First-principles data

Within GGA-PBEsol, Ta$_{3}$WMo$_{3}$ (space group R3m) (under -2.25% of biaxial strain in the (0001) plane) is found to have a density of states within about 0.4 eV of the Fermi level of 0.490 states/eV per atom.
Within GGA-PBEsol, a Ga dopant on a Sn site (GaSn) in fluorite-type PtSn$_{2}$ (1 in 16) is found to have a lattice constant a of 6.425 Å, a mean distance from the doped site to its 4 nearest neighbours of 2.735 Å and a change in volume per atom of -1.484 %.
Within SevenNet-l3i5 (machine-learned potential), an Au substitutional (AuLi) (site 1 of 2) in 9R elemental lithium (space group R$\bar{3}$m) (1 in 48) is found to have a substitution energy of -1.5 eV.
Within GGA-PBE, C substituting for B (site 2 of 2) in ScNbB4 (space group Pmmm) (1 in 16) is found to have a lattice constant a of 3.081 Å, a lattice constant b of 3.422 Å, a lattice constant c of 5.350 Å, a mean distance from the doped site to its 3 nearest neighbours of 1.734 Å and a change in volume per atom of -0.917 %.
Within MACE-MPA-0+D3(BJ) (machine-learned potential), a neutral W vacancy in WMoSe4 (space group P-6m2) (24-atom cell, from the pure elements) is found to have a formation energy of 3.1 eV.
Within GGA-PBE, ordered Mg$_{0.5}$Zn$_{0.5}$Te (space group Cm) is found to have a lattice constant a of 7.740 Å, a lattice constant b of 4.472 Å, a lattice constant c of 14.77 Å, a density of 4.480 g/cm³, a mean distance to the nearest neighbour of 2.725 Å and a mean distance from Te to its 4 nearest neighbours of 2.749 Å.
Within GGA-PBE, the zircon-type hafnium(IV) silicate (110) surface (4.7 Å film) is found to have a mean distance to the nearest neighbour of 1.745 Å, a distance between the film's outermost nuclei of 4.281 Å and a shortest distance between two atoms of 1.657 Å.
Within HSE06@PBE, a (0001)-oriented surface of tin(IV) oxide (SnO$_{2}$) (space group P3$_{1}$21) (8.3 Å film) is found to have an electron affinity of 5.4 eV. Experimentally, SnO2 (P42/mnm) has an electron affinity of 4.45 eV.
Within PBE+D3(BJ), PdTaNbS$_{6}$ (space group Cm) is found to have a lattice constant a of 11.57 Å, a lattice constant b of 3.240 Å and a lattice constant c of 9.823 Å.
A film with its surfaces parallel to the (100) planes of ruthenia (RuO$_{2}$) (about 11 Å thick, with Se for the outermost O) was studied in GGA-PBEsol, where its density of states within about 0.2 eV of the Fermi level equals 0.502 states/eV per atom.
Sb4Te3Se3 (space group Cm) was studied in DFT-LDA, where its volume equals 28 Å³ per atom.
Within r2SCAN+rVV10, a two-dimensional structure of titanium(III) oxybromide (TiOBr) (space group Pmmn) (2 layers) is found to have a computed band gap of 0.0 eV. Experiment gives bulk TiOBr (Pmmn) a band gap of 1.65 eV (bulk).
A two-dimensional structure of NbSSe (space group R3m) (1 layer) was studied in optB88-vdW (remark: doubtful), where its work function equals 5.8 eV.
CdSnPAs (space group R3m) was studied in PET-OMAD-S (machine-learned potential), where its lowest optical phonon at the zone centre (negative if imaginary) equals 37.07 cm⁻¹.
Within GGA-PBE, half-Heusler VCoSn (space group F-43m) (remark: doubtful) is found to have a static dielectric constant of 50.
Within PET-MAD-S 1.6 (machine-learned potential), IrPdGe (space group P4/nmm) is found to have a formation energy of -0.3 eV per atom.
Within LAK, an As dopant on an O site (AsO) in sinoite (disilicon dinitride oxide) (1 in 6) is found to have a net spin moment of the cell of 1 μB and a largest spin moment on one atom of 0.393 μB.
Ti (space group Fm-3m) was studied in GGA-PBE, where its density of states within about 0.2 eV of the Fermi level equals 1.728 states/eV per atom and its mean Fermi velocity equals 3.374 10⁵ m/s.
The (100) surface of α-KHF2 (space group I4/mcm) (8.2 Å film) was studied in r²SCAN, where its surface energy equals 0.3 J/m².
Within DFT-LDA, vanadium monoboride (VB) (space group Fm$\bar{3}$m) is found to have a volume of 9 Å³ per atom. In the lab, VB (Cmcm) shows a volume of 9.16 Å³/atom (295 K, diffraction).
Within GGA-PBEsol, Zr$_{2}$Ti$_{2}$CN$_{3}$ (space group R3m) is found to have a density of states within about 0.4 eV of the Fermi level of 0.329 states/eV per atom.
Within r²SCAN, a neutral vacant Nb site (VNb) in NbPS (space group Immm) (30-atom cell) is found to have a density of states within about 0.4 eV of the Fermi level of 0.259 states/eV per atom.
Within GGA-PBEsol, a (001)-oriented surface of barium tellurite (BaTeO$_{3}$) (space group P2$_{1}$/m) (20.3 Å film) is found to have a computed smallest direct gap of 2.482 eV. Experimentally, bulk BaTeO3 (P21/m) has a smallest direct gap of 3.8 eV (powder, diffuse reflectance).
Within GGA-PBEsol, WAlAs (space group I4mm) is found to have a volume of 15 Å³ per atom.